Computed values

Task: estimate the r²SCAN result for ScZr₈Cd (space group P2₁/m).
Answer: shear elastic modulus 41 GPa and E-modulus 105 GPa

Task: estimate the r²SCAN result for rutile SnO₂.
Answer: shear elastic modulus 98 GPa and E-modulus 255 GPa
In the lab, it shows a shear modulus of 98 GPa (polycrystal, ultrasonic) and a Young's modulus of 263 GPa (298 K).